Computed values

[HSE06@PBE] SnC (P3m1, #156): calculated lowest direct band-gap energy E_dir = 1.609 eV
[MACE-MPA-0 (machine-learned potential)] HfNbO4 (R-3m, #166): GH = 94.45 GPa, aggregate Young's modulus Y (VRH) = 254.1 GPa, elastic stiffness coefficient c11 = 404.5 GPa, elastic stiffness coefficient c12 = 185.8 GPa, elastic stiffness coefficient c13 = 239.5 GPa, elastic stiffness coefficient c33 = 324.0 GPa
[GGA-PBEsol] CdHg2Zn3O6 (Cm, #8), -3% biaxial strain in the (100) plane: longest Cd–neighbour distance in the first coordination sphere = 2.239 Å, strain perpendicular to the (100) plane = 3.288 %
[GGA-PBEsol] InGaZnO4 (R3m, #160), +3% uniaxial strain along [0001], other dimensions held (remark: doubtful): hole effective mass (harmonic mean over directions) = 0.951 m_e
[revPBE+D3(BJ)] In4Ga4SSe7 (P3m1): hole effective mass (harmonic mean over directions) = 0.441 m_e
[GFN1-xTB (tight binding)] 1T-ZrSe2 (P-3m1) (remark: doubtful: it relaxed to a cell whose proportions differ from the given one's by over 8%): atomic volume = 24.4 A^3/atom
[MACE-MPA-0 (machine-learned potential)] AgPt2BiO4 (I4/mmm): elastic stiffness coefficient c44 = 24.09 GPa, ν (Hill average) = 0.383
[GGA-PBEsol] TiMoN2 (P-6m2), on the lattice of ZrMoN2: average nearest-neighbour interatomic distance = 2.212 Å, average nearest-neighbor distance at the 6-coordinate Ti site = 2.289 Å
[LDA] WMo2VS8 (Imm2, #44), -3.6% biaxial strain in the (010) plane: DOS within ~0.4 eV of EF = 0.291 states/eV per atom, elastic strain energy = 42.59 meV atom⁻¹, average in-plane stress (σxx + σyy)/2 (tensile > 0) = -12.10 GPa
[HSE06@PBE] InGaAl2O6 (R3, #146), +4.5% uniaxial strain along [1-100]: calculated Eg = 4.36 eV
[GGA-PBEsol] VRuSi (F-43m, #216): minimum optical phonon frequency ω_min at the Γ point (imaginary modes negative) = 211.2 cm^-1
[GGA-PBEsol] AgCu3O2 (R-3m): bulk modulus B = 89 GPa
[GFN1-xTB (tight binding)] Al4P2AsSb (Cm, #8): bulk modulus B = 70 GPa
[GGA-PBEsol] ScB12 (Fm-3m, #225): volumetric mass density = 2.893 g/cm3, average nearest-neighbour interatomic distance = 1.766 Å, a-axis lattice constant = 7.375 Å, average nearest-neighbor distance at the 24-coordinate Sc site = 2.740 Å; vs measured: density = 2.836 g/cm³ (cubic, X-ray density), a = 7.422 Å (UB12 type, X-ray powder diffraction)
[PET-OMat-S (machine-learned potential)] stannite Cu2ZnSnSe4, -1% uniaxial strain along [001]: elastic strain energy = 0.293 meV atom⁻¹, σ_uniaxial (tensile > 0) = -0.389 GPa
[GGA-PBE] NaBaTiBiO6 (F-43m): minimum optical phonon frequency ω_min at the Γ point (imaginary modes negative) = -104.4 cm^-1
[GGA-PBE] hexagonal Mg2Ni (P6222), at 15 GPa: relative change in volume ΔV/V0 = -15.01 %
[r²SCAN] In (Im-3m, #229): atomic volume = 26.3 A^3/atom; vs measured: In (I4/mmm): volume = 25.49 Å³/atom (diffraction)
[GGA-PBEsol] La2V2O9 (C2/m, #12), on the lattice of La2Ta2O9: average nearest-neighbour interatomic distance = 1.931 Å, average nearest-neighbor distance at the 6-coordinate V site = 1.969 Å
[PET-MAD-S 1.6 (machine-learned potential)] La3YO6 (P3m1, #156), +1% biaxial strain in the (0001) plane, other dimensions held: elastic strain energy = 3.146 meV atom⁻¹, average in-plane stress (σxx + σyy)/2 (tensile > 0) = 3.167 GPa
[GGA-PBE] La2CoTiO6 (P4/mmm): magnetization M = 0.06 μ_B/atom
[PBEsol+U] LiCl (P63mc): GH = 7.71 GPa, aggregate Young's modulus Y (VRH) = 21.05 GPa, elastic stiffness coefficient c11 = 36.59 GPa, elastic stiffness coefficient c12 = 22.09 GPa, elastic stiffness coefficient c13 = 20.34 GPa; vs measured: LiCl (Fm-3m): shear modulus = 19.3 GPa; LiCl (NaCl structure, Fm-3m): Young's modulus = 47.97 GPa (polycrystal, 298 K, Voigt-Reuss-Hill average of single-crystal constants, from single-crystal elastic constants)
[GGA-PBEsol] SrPbTi2O6 (P4/mmm, #123): minimum optical phonon frequency ω_min at the Γ point (imaginary modes negative) = -124.7 cm^-1
[MACE-MPA-0+D3(BJ) (machine-learned potential)] ZnSnO3 (C2/m, #12), +2.4% uniaxial strain along [010]: elastic strain energy = 4.279 meV atom⁻¹, σ_uniaxial (tensile > 0) = 4.567 GPa
[GGA-PBEsol] SnGe4SiN8 (Pm, #6): calculated lowest direct band-gap energy E_dir = 1.876 eV
[WC] MgSi2 (P-3m1, #164): DOS within ~0.2 eV of EF = 0.199 states/eV per atom, mean Fermi velocity ⟨vF⟩ = 8.944 10⁵ m/s
[GW (G0W0@PBE)] BN (P-6m2, #187): calculated lowest direct band-gap energy E_dir = 5.874 eV; vs measured: BN (hexagonal (h-BN), P63/mmc): smallest direct gap = 6.4 eV (film, 300 K, photocurrent spectroscopy)
[GGA-PBE] RbMoRuAs2 (I-4m2, #119), +2.4% uniaxial strain along [110]: atomic volume = 23.6 A^3/atom
[PET-OMat-S (machine-learned potential)] Ca2BiBr (P-6m2, #187): GH = 4.69 GPa, aggregate Young's modulus Y (VRH) = 13.18 GPa, ν (Hill average) = 0.405
[revTPSS] Cu2SnS3 (Cc, #9) (remark: doubtful: it includes the strain energy of another functional's geometry): ΔHf = -0.25 eV atom⁻¹; vs measured: formation enthalpy = -263.8 kJ/mol (powder, measured enthalpy of 2CuS + SnS reaction)
[GW (G0W0@PBE)] 3C-SiC (F-43m, #216), -1.5% biaxial strain in the (111) plane: calculated lowest direct band-gap energy E_dir = 5.521 eV; vs measured: unstrained SiC (3C, F-43m): smallest direct gap = 6.0 eV (298 K)
[GGA-PBEsol] orthorhombic Mo2C: ΔHf = -0.21 eV atom⁻¹; vs measured: formation enthalpy = -52.3 kJ/mol (orthorhombic, 298 K)